Computed values

| Formula | Symmetry | Case | Theory | Remark | Result | measured |
|---|---|---|---|---|---|---|
| Hf3ZrSe8 | Immm | - | GGA-PBE | - | E_form -1.19 eV per atom | - |
| Ge2N4Si | P21/m, no. 11 | under biaxial strain of +3% in the (010) plane | PET-OMat-S (machine-learned potential) | - | strain-induced change in total energy 27.77 meV atom⁻¹; direction-averaged in-plane stress σip (positive for tension) 11.86 GPa | - |
| AlCuO2 | P3m1, no. 156 | - | MACE-MPA-0 (machine-learned potential) | without LO-TO splitting | highest optical phonon frequency at Γ 786 1/cm | AlCuO2 (delafossite 3R, R-3m): highest zone-centre phonon 773 cm⁻¹ (powder, 300 K, Raman spectroscopy) |
| wurtzite CdSe | - | - | PET-OMAD-S (machine-learned potential) | without LO-TO splitting | highest optical phonon frequency at Γ 184 1/cm | - |
| AgCuZr4 | C2/m, no. 12 | under biaxial strain of +0.75% in the (010) plane | r²SCAN | - | distance from Cu to its farthest first-shell neighbor 3.288 angstrom; strain component in the direction normal to (010) -0.681 % | - |
| hexagonal La2O3 | - | under biaxial strain of +2% in the (0001) plane | GGA-PBE | - | lowest Γ-point phonon frequency excluding acoustic modes (imaginary reported as negative) 97.37 1/cm; mean high-frequency relative permittivity 4.781 | unstrained La2O3 (P-3m1): electronic permittivity 4 (refractive index squared) |
| CuPt-ordered GaInAs2 | R3m | - | MACE-MPA-0 (machine-learned potential) | - | lowest Γ-point phonon frequency excluding acoustic modes (imaginary reported as negative) 48.72 1/cm | - |
| Hf3Se7TeZr | - | 2D form, biaxially strained in plane by +2.4% | GGA-PBEsol | - | strain-induced change in total energy 9.742 meV atom⁻¹; average in-plane stress (tensile positive) 1.659 N/m | - |
| L10 FePd | P4/mmm, no. 123 | - | GGA-PBE | - | average DOS within approximately ±0.2 eV of the Fermi level 0.637 states/eV per atom; Fermi-surface average of vF 4.881 10⁵ m/s; spin polarisation near the Fermi level -58.59 %; maximum spin magnetic moment on a single atom 2.928 μ_B | ordered moment 3.01 μB (for Fe, extrapolated from room temperature to 0 K, by neutron diffraction) |
| HfSi3O8 | P3m1 | - | r²SCAN | - | theoretical density 2.757 g/cm³; mean nearest-neighbor separation 1.633 angstrom; cell length a 5.423 angstrom; c 9.239 angstrom; average distance from the Hf site to its 4 nearest neighbors 1.900 angstrom | - |
| CNi3Pb | Pm-3m, no. 221 | in the MgCNi3 lattice | GGA-PBE | - | mean nearest-neighbor separation 2.068 angstrom; average distance from the Pb site to its 12 nearest neighbors 2.700 angstrom | - |
| Hg2STe | R3m, no. 160 | - | Stillinger-Weber (force field) | - | lowest Γ-point phonon frequency excluding acoustic modes (imaginary reported as negative) 45.12 1/cm | - |